Calculated properties

We ran r2SCAN+U on NeFeF3 (Pm-3m) and found that its net magnetic moment is 0.0 μB per atom. When LuOCl (R-3m) is calculated with DFT-PBE, the volume is 21 Å³ per atom. When Bh CoPt (P-6m2) is calculated with DFT-r2SCAN, the volume is 13 Å³ per atom. Measurements on CoPt (P4/mmm) find a volume of 13.34 Å³/atom (diffraction). When NaSbO3 (R-3c) is calculated with DFT-r2SCAN, the net magnetic moment is 0.0 μB per atom.